In$_{3}$P$_{2}$As in P3m1, trigonal by B3PW91 -> calculated band gap E$_{g}$ 1.2 eV
ZrS$_{2}$ in R$\bar{3}$m, rhombohedral, -1.5% biaxial strain in the (0001) plane by GW (G0W0@r2SCAN) -> calculated band gap E$_{g}$ 1.7 eV [observed: ZrS2 (P-3m1): band gap = 1.68 eV (n-type)]
HfSn$_{2}$SiO$_{8}$ in Cmmm, orthorhombic, on the lattice of Sn2GeSiO8 by r2SCAN meta-GGA -> calculated band gap E$_{g}$ 3.8 eV
Nb$_{2}$N in P6$_{3}$/mmc, hexagonal by HSE06 hybrid DFT -> calculated band gap E$_{g}$ 0.0 eV [observed: Nb2N (phase not stated): band gap = 0 eV (a metal, no gap)]
SnRb$_{2}$F$_{2}$Cl$_{4}$ in C2/m, monoclinic, on the lattice of Rb2GeF2Cl4 by DFT (PBEsol) -> calculated band gap E$_{g}$ 3.2 eV
PtNb$_{7}$ in P4/mmm, tetragonal by HSE06 hybrid DFT -> calculated band gap E$_{g}$ 0.0 eV
PtV$_{4}$ in R$\bar{3}$m, rhombohedral by r2SCAN meta-GGA -> calculated band gap E$_{g}$ 0.0 eV
ordered Sc$_{0.75}$In$_{0.25}$N in Cmmm, orthorhombic by r2SCAN meta-GGA -> calculated band gap E$_{g}$ 1.2 eV
ordered Cd$_{0.6}$Hg$_{0.4}$S in R3m, rhombohedral, -3% uniaxial strain along [0001] by HSE06 hybrid DFT -> calculated band gap E$_{g}$ 1.1 eV
Al$_{2}$BAs$_{3}$ in I$\bar{4}$m2, tetragonal by HSE06 hybrid DFT -> calculated band gap E$_{g}$ 1.6 eV
ZnAl2Te4 in I-4 by HSE06 hybrid DFT -> calculated band gap E$_{g}$ 2.5 eV
In$_{2}$Zn$_{2}$CdO$_{6}$ in R3m, rhombohedral, at 2.5 GPa by HSE06 hybrid DFT -> calculated band gap E$_{g}$ 2.1 eV
MoVN in P4/nmm, tetragonal, on the lattice of NbMoN by HSE06 hybrid DFT -> calculated band gap E$_{g}$ 0.0 eV
In$_{2}$Cu$_{3}$ in P$\bar{3}$m1, trigonal, on the lattice of Ag3In2 by DFT (PBEsol) -> calculated band gap E$_{g}$ 0.0 eV
Ni$_{2}$CdSi$_{2}$ in I4/mmm, tetragonal by PBEsol+DMFT -> calculated band gap E$_{g}$ 0.0 eV
Ge$_{2}$S$_{3}$ in C2/m, monoclinic by SCAN -> calculated band gap E$_{g}$ 0.0 eV
Pb$_{2}$ZnCaAs$_{4}$ in I$\bar{4}$, tetragonal by AK13 -> calculated band gap E$_{g}$ 0.4 eV
In3SbS2 in Immm, at 0.5 GPa by DFT (PBEsol) -> calculated band gap E$_{g}$ 0.0 eV
KZrPO5 in C2/c by RS-DDH -> calculated band gap E$_{g}$ 6.9 eV
hexagonal WC, +4.5% shear strain between [0001] and [11-20] by TM -> calculated band gap E$_{g}$ 0.0 eV [observed: unstrained WC (P-6m2): band gap = 0 eV (a metal, no gap)]
CuNiRuNb in P$\bar{1}$, triclinic by HSE06 hybrid DFT -> calculated band gap E$_{g}$ 0.0 eV
La2Ag2O5 in C2/m by HSE12s -> calculated band gap E$_{g}$ 0.0 eV
NbLu$_{3}$O$_{7}$ in Cmcm, orthorhombic by r2SCAN+D3(BJ)-ATM -> calculated band gap E$_{g}$ 3.1 eV [observed: NbLu3O7 (alloy, Fm-3m): band gap = 3.8 eV (absorption edge in optical transmission)]
Ba3SrCd2Sb4 in Cm by HSE06 hybrid DFT -> calculated band gap E$_{g}$ 1.1 eV